Calculated properties

We ran DFT-HSE06 on monoclinic GdNbO<sub>4</sub> (space group C2/c, monoclinic) and found that its calculated smallest direct band-gap energy E<sub>g</sub>,dir is 5.38 eV and its bandgap calculated with spin–orbit coupling (SOC) is 5.24 eV. In the lab, GdNbO4 (C2/c) shows a band gap of 4.93 eV (monoclinic fergusonite, powder, UV-vis diffuse reflectance).
We ran DFT-HSE06 on orthorhombic TiSnO<sub>4</sub> (space group Cmmm, orthorhombic) and found that its calculated smallest direct band-gap energy E<sub>g</sub>,dir is 3.40 eV and its bandgap calculated with spin–orbit coupling (SOC) is 3.41 eV.
We ran DFT-HSE06 on tetragonal Ca<sub>3</sub>Zr<sub>2</sub>O<sub>7</sub> (space group I4/mmm, tetragonal) and found that its calculated smallest direct band-gap energy E<sub>g</sub>,dir is 5.09 eV and its bandgap calculated with spin–orbit coupling (SOC) is 4.63 eV.
When TbWB4 (space group Pbam) is calculated with DFT-HSE06 (remark: 4f levels left out), the calculated smallest direct band-gap energy E<sub>g</sub>,dir is 0.52 eV and the bandgap calculated with spin–orbit coupling (SOC) is 0.39 eV.